First-principles data

Crystal; Space group; System; experimental value; Method; Cell volume per atom [Å3/atom]
RhPtIrAl3; P4mm; -; -; PET-OMAD-S (machine-learned potential); 14
BaCdIn3; I-4m2; ε_[100] = -2%, uniaxial; -; PET-MAD-S 1.6 (machine-learned potential); 29
tetragonal BaTiO3; -; -; volume = 12.81 Å³/atom (298 K, diffraction); WC; 13
WTi2VC4; R3m; -; -; PBEsol; 10